DFT results

We ran r²SCAN on the (100) face of BaPd2P4 (I4/mmm) (10.2-Å-thick slab) and found that its γ_surf is 0.58 J m⁻².

When the (10-10) face of 2H-CuAlO2 (P63/mmc) (7.4-Å-thick slab) is calculated with HSE, the mean NN distance is 1.849 angstrom, the film thickness t from the outermost nuclear positions is 6.743 angstrom and the smallest interatomic separation is 1.809 angstrom.

When the (10-10) face of Mg2FeGa3 (P63/mmc) (4.5-Å-thick slab) is calculated with GGA-PBEsol, the γ_surf is 0.94 J m⁻².

We ran r²SCAN on the (110) face of Sr5AgZn4 (P4/mmm) (8.1-Å-thick slab) and found that its γ_surf is 0.60 J m⁻².

We ran rev-vdW-DF2 on the (11-20) face of ordered HfSb0.25As0.25P0.5 (P-6m2) (5.6-Å-thick slab) and found that its work function Φ is 4.34 eV.

We ran rev-vdW-DF2 on LiAuH2 (R-3m) (remark: doubtful: it includes the strain energy of another functional's geometry) and found that its ΔE_f is -0.25 eV atom⁻¹.

When the (101) face of Ni4AgAl5 (P4/mmm) (11.3-Å-thick slab) is calculated with r2SCAN+rVV10, the γ_surf is 2.36 J m⁻².

When a neutral C vacancy (3-fold site) in CaC4O4 (I41/amd) (36-atom cell) is calculated with r²SCAN, the total magnetic moment per cell is 2 μ_B and the largest atomic spin magnetic moment is 0.704 μ_B.

When K2InBiCl6 (R3) is calculated with r²SCAN, the lattice constant a is 7.708 angstrom and the lattice constant c is 19.85 angstrom.

When GeTiO4 (Pmmm) is calculated with SCAN+rVV10, the directionally averaged hole effective mass (harmonic mean) is 1.651 mₑ.

We ran MS-PBEl on Ba3YSb2O9 (P-3m1) and found that its near-Fermi-level density of states (DOS, window half-width ≈ 0.4 eV) is 0.082 states/eV per atom.

When the (100) face of BaZnO2 (Pna21) (12.6-Å-thick slab) is calculated with HSE12, the ionisation energy is 3.82 eV.

We ran MACE-MPA-0 (machine-learned potential) on Zr4InGe (P4/mcc) and found that its ΔE_f is -0.43 eV atom⁻¹.

When a substitutional Ge dopant in hcp Al (dopant: Ge, 3.12%) is calculated with optB88-vdW, the near-Fermi-level density of states (DOS, window half-width ≈ 0.4 eV) is 0.412 states/eV per atom.

When the (10-10) face of In2GaAs2Sb (P-3m1) (6.8-Å-thick slab) is calculated with GGA-PBEsol, the mean NN distance is 2.666 angstrom, the film thickness t from the outermost nuclear positions is 7.379 angstrom and the smallest interatomic separation is 2.515 angstrom.

We ran optPBE-vdW on a neutral Se-on-Ag antisite in Ag4SnSe5 (I4/m) (40-atom cell, from the pure elements) (remark: doubtful: it includes the strain energy of another functional's geometry) and found that its formation energy is 0.52 eV.

When the (100) face of Zr2ZnN (Cmcm) (6.5-Å-thick slab) is calculated with PET-OMAD-S (machine-learned potential) (remark: doubtful: the cells may differ in a second way, such as a distortion that only some of them made, so their differences needn't come from the stated change), the γ_surf is 2.14 J m⁻².

We ran EAM (force field) on FeNiCu2 (P4mm) and found that its Hill-averaged shear modulus G_H is 51.60 GPa, its Young's modulus (Voigt–Reuss–Hill average) is 137.6 GPa, its second-order elastic constant C11 is 239.8 GPa, its second-order elastic constant C12 is 55.94 GPa, its second-order elastic constant C13 is 121.2 GPa and its second-order elastic constant C33 is 164.3 GPa.

When a neutral native Ac interstitial in AcIrCoO6 (P312) (calculated in a cell of 27 atoms) is calculated with HSE, the total magnetic moment per cell is 0.000 μ_B and the largest atomic spin magnetic moment is 0.009 μ_B.

We ran GGA-PBEsol on EuCuGa2 (Cmcm) and found that its Poisson's ratio ν_H in the Hill approximation is 0.289, its longitudinal wave velocity of the polycrystalline aggregate is 3.709 km s⁻¹, its polycrystalline transverse sound velocity is 2.019 km s⁻¹ and its Debye temperature Θ_D from the average sound velocity is 252.4 K.

When Cr substituting for Ti (next to 10 Pd and 4 Ti) in Ti3Pd5 (P4/mmm) (1 in 12) is calculated with PBEsol+DMFT, the max. long-lived d moment (PM state) is 4.045 μ_B and the highest instantaneous on-site magnetic moment of the d electrons is 4.184 μ_B.

We ran PET-OMat-S (machine-learned potential) on Hf4Cu4Ge2Si2BiSb3 (Fmm2) and found that its polycrystalline transverse sound velocity is 1.949 km s⁻¹ and its Debye temperature Θ_D from the average sound velocity is 245.2 K.

When neutral Al on the Sb site (site 5 of 6) in Ga6AlAsSb6 (R3m) (calculated in a cell of 42 atoms) is calculated with GAM, the near-Fermi-level density of states (DOS, window half-width ≈ 0.4 eV) is 0.182 states/eV per atom.

We ran HISS on perovskite NdScO3 and found that its calculated VBM–CBM gap is 6.66 eV. Experiment gives NdScO3 (Pnma) a band gap of 5.52 eV (film, ellipsometry).

When the (001) surface of Mo4AlS8 (I-4m2) (4.8 Å film) is calculated with r2SCAN+D3(BJ), the conduction band minimum below the vacuum level is 4.75 eV.

We ran HSE on LaBi3 (I4/mmm) and found that its near-Fermi-level density of states (DOS, window half-width ≈ 0.2 eV) is 0.600 states/eV per atom and its ⟨v_F⟩ is 7.966 10⁵ m/s.

We ran vdW-DF3-opt2 on Zr5Ru6Al (C2/m) and found that its near-Fermi-level density of states (DOS, window half-width ≈ 0.4 eV) is 0.305 states/eV per atom.

We ran vdW-DF-C09 on a neutral C interstitial in ZrPd2 (I4/mmm) (27-atom cell, Zr-rich) (remark: doubtful: it includes the strain energy of another functional's geometry) and found that its formation energy is 1.00 eV.

We ran GGA-PBEsol on Au substituting for Ir (14-fold site) in MgTi2CrIr2Al2 (P-4m2) (1 in 8) (remark: doubtful) and found that its total magnetic moment per cell is 0.028 μ_B.

When TaMo3Se8 (P-6m2) is calculated with r²SCAN, the near-Fermi-level density of states (DOS, window half-width ≈ 0.4 eV) is 0.193 states/eV per atom.

When a Mg atom occupying a Rh lattice site in TiRh3 (Pm-3m) (substituted fraction x = 1/24) is calculated with r²SCAN, the energy of substitution is 0.50 eV.

When a Pb atom occupying an As lattice site in CdAs2 (I4122) (substituted fraction x = 1/16) is calculated with GGA-PBEsol (remark: doubtful), the energy of substitution is 1.17 eV.